First-principles data

When K3CrH6 (Fm-3m) is calculated with r2SCAN meta-GGA, the lattice constant a is 8.478 Å.

When a substitutional copper impurity at the silicon site in modified spinel zinc silicate (1 of 4 replaced) is calculated with r2SCAN meta-GGA, the lattice constant a is 5.742 Å, the lattice constant b is 11.65 Å, the lattice constant c is 8.391 Å, the mean distance from the doped site to its 4 nearest neighbours is 1.866 Å and the change in volume per atom is 1.454 %.

We ran r2SCAN meta-GGA on a substitutional gallium impurity at the cadmium site in tetragonal Cd1 Cl5 Cs3 (I4/mcm) (1 of 4 replaced) and found that its lattice constant a is 9.222 Å, its lattice constant c is 15.30 Å, its mean distance from the doped site to its 4 nearest neighbours is 2.428 Å and its change in volume per atom is -0.054 %.

When orthorhombic zinc(II) selenide (Cmc2_1) is calculated with r2SCAN meta-GGA, the lattice constant a is 4.001 Å, the lattice constant b is 6.926 Å, the lattice constant c is 6.571 Å, the density is 5.266 g/cm³, the mean distance to the nearest neighbour is 2.453 Å and the mean distance from Zn to its 4 nearest neighbours is 2.454 Å. Experimentally, ZnSe (F-43m) has a density of 5.27 g/cm³ (300 K).

We ran DFT (PBEsol) on a slab cut parallel to the (11-20) plane of gadolinia (around 7 Å in thickness) and found that its lattice constant a is 5.835 Å, its lattice constant b is 6.412 Å, its mean distance to the nearest neighbour is 2.186 Å and its height between the outermost atoms is 5.746 Å.

We ran r2SCAN meta-GGA on orthorhombic Cr13 Mo3 (Amm2) and found that its lattice constant a is 5.807 Å, its lattice constant b is 8.193 Å and its lattice constant c is 8.219 Å.

We ran r2SCAN meta-GGA on Ga substituting for Bi in Bi2O2Se (I4/mmm) (1 in 10) and found that its lattice constant a is 3.877 Å, its lattice constant c is 12.30 Å, its mean distance from the doped site to its 4 nearest neighbours is 1.895 Å and its change in volume per atom is -0.651 %.

We ran r2SCAN meta-GGA on monoclinic Cs1 F6 K1 Sn1 (C2) and found that its lattice constant a is 6.396 Å, its lattice constant b is 11.08 Å, its lattice constant c is 5.739 Å, its density is 3.305 g/cm³, its mean distance to the nearest neighbour is 2.171 Å and its mean distance from Sn to its 6 nearest neighbours is 1.986 Å.

We ran r2SCAN meta-GGA on a substitutional cadmium impurity at the indium site in hexagonal Hf6 In2 Pd1 (P-62m) (1 of 6 replaced) and found that its lattice constant a is 8.097 Å, its lattice constant c is 3.377 Å, its mean distance from the doped site to its 11 nearest neighbours is 3.079 Å and its change in volume per atom is -0.137 %.

When tetragonal As1 Ni23 Si8 (P4/mmm) is calculated with r2SCAN meta-GGA, the lattice constant a is 7.013 Å and the lattice constant c is 6.881 Å.

We ran r2SCAN+rVV10 on a substitutional antimony impurity at the tungsten site (site 4 of 4) in trigonal S1 Se3 W2 (P3m1) (1 of 12 replaced) and found that its lattice constant a is 3.304 Å, its lattice constant c is 25.92 Å, its mean distance from the doped site to its 6 nearest neighbours is 2.707 Å and its change in volume per atom is 2.158 %.

We ran r2SCAN meta-GGA on S substituting for Se (next to 5 Ag and 1 Te) in Ag4TeSe5 (I4/m) (1 in 15) and found that its lattice constant a is 8.844 Å, its lattice constant c is 5.559 Å, its mean distance from the doped site to its 6 nearest neighbours is 2.751 Å and its change in volume per atom is -0.500 %.

When Tl substituting for Hg in MgHgZnSe3 (P3m1) (1 in 4) is calculated with r2SCAN meta-GGA, the lattice constant a is 4.201 Å, the lattice constant c is 10.43 Å, the mean distance from the doped site to its 4 nearest neighbours is 2.803 Å and the change in volume per atom is 1.762 %.

We ran r2SCAN meta-GGA on tetragonal Ca1 Cu2 Sr2 (P4/mbm) and found that its lattice constant a is 8.105 Å and its lattice constant c is 4.570 Å.

We ran r2SCAN meta-GGA on a substitutional indium impurity at the silver site in tetragonal Ag4 Ca1 Sr3 (P4/mmm) (1 of 16 replaced) and found that its lattice constant a is 5.463 Å, its lattice constant c is 7.696 Å, its mean distance from the doped site to its 14 nearest neighbours is 3.569 Å and its change in volume per atom is 0.754 %.

When a substitutional zinc impurity at the gallium site in orthorhombic Bi1 Ga2 Sr5 (Fmmm) (1 of 8 replaced) is calculated with DFT (PBEsol), the lattice constant a is 11.96 Å, the lattice constant b is 12.01 Å, the lattice constant c is 15.43 Å, the mean distance from the doped site to its nearest neighbour is 2.533 Å and the change in volume per atom is 0.138 %.

When Fe substituting for Mo (next to 1 Al, 3 Ti and 4 W) in TiW2Mo4Al (R-3m) (1 in 16) is calculated with r2SCAN meta-GGA, the lattice constant a is 4.438 Å, the lattice constant c is 21.65 Å, the mean distance from the doped site to its 8 nearest neighbours is 2.683 Å and the change in volume per atom is -0.954 %.

When a substitutional carbon impurity at the oxygen site (site 3 of 4) in monoclinic lanthanum tantalate (C doping level: 3.12%) is calculated with HSE06 hybrid DFT, the lattice constant a is 7.663 Å, the lattice constant b is 5.539 Å, the lattice constant c is 7.916 Å, the mean distance from the doped site to its 2 nearest neighbours is 2.154 Å and the change in volume per atom is 0.790 %.

We ran r2SCAN meta-GGA on triclinic Os1 Zr4 (P-1) and found that its lattice constant a is 3.310 Å, its lattice constant b is 5.847 Å, its lattice constant c is 5.848 Å, its density is 8.853 g/cm³, its mean distance to the nearest neighbour is 2.827 Å and its mean distance from Os to its 8 nearest neighbours is 2.827 Å.

We ran r2SCAN meta-GGA on a substitutional silver impurity at the molybdenum site in tetragonal Mo2 Si8 Ti1 W1 (P4/mmm) (1 of 8 replaced) and found that its lattice constant a is 3.215 Å, its lattice constant c is 15.85 Å, its mean distance from the doped site to its 10 nearest neighbours is 2.714 Å and its change in volume per atom is 0.984 %.

When Au substituting for Pd in La5PdCu2 (Fmmm) (1 in 4) is calculated with DFT (PBEsol), the lattice constant a is 10.31 Å, the lattice constant b is 10.33 Å, the lattice constant c is 15.70 Å, the mean distance from the doped site to its 8 nearest neighbours is 3.188 Å and the change in volume per atom is 0.607 %.

We ran DFT (PBEsol) on a (001) film of PtPd3Ag2 (about 8 Å thick (on the ordered crystal's own axes)) and found that its lattice constant a is 2.754 Å, its lattice constant b is 7.937 Å, its mean distance to the nearest neighbour is 2.707 Å and its height between the outermost atoms is 7.049 Å.

We ran HSE06 hybrid DFT on monoclinic K1 Se4 Sn2 (Cm) and found that its lattice constant a is 6.592 Å, its lattice constant b is 19.21 Å, its lattice constant c is 7.569 Å, its density is 4.123 g/cm³, its mean distance to the nearest neighbour is 2.638 Å and its β of the conventional cell is 95.18 °. Experimentally, it has a = 6.436, b = 18.934, c = 7.417 Å (crystal structure refinement, on the paper's own axes). Experimentally, K1 Se4 Sn2 (monoclinic) has a density of 4.38 g/cm³ (single crystal, calculated from X-ray cell).

We ran r2SCAN meta-GGA on As substituting for Se (next to 3 Cu and 1 Mn) in Cu6MnWSe8 (P-4m2) (1 in 16) and found that its lattice constant a is 7.904 Å, its lattice constant c is 5.595 Å, its mean distance from the doped site to its 4 nearest neighbours is 2.374 Å and its change in volume per atom is 0.172 %.